Computed values

crystal	space group	case	observed	theory	computed band gap [eV]
Au2O(SeO3)2	Pba2	-	-	HSE06	3.00
CsNaThTe3	Cmcm	-	-	HSE06	2.30
As2TeI	R-3m	-	-	rev-vdW-DF2	0.00
β-cesium tin iodide	-	-	-	HSE06	0.72
Cs2Pb2ClF5	Imm2	start: r²SCAN	-	GW (G0W0@r2SCAN)	5.63
CaSnN2	R-3m	-	band gap 2.3 eV (UV-vis diffuse reflectance)	HSE06	2.84
LaAu2Tl	Fm-3m	-	-	PBE	0.00
Cu3SbS4	P-43m	-	Cu3SbS4 (famatinite, I-42m): band gap 0.74 eV (298 K)	DD-r2SCANH with spin-orbit coupling	2.00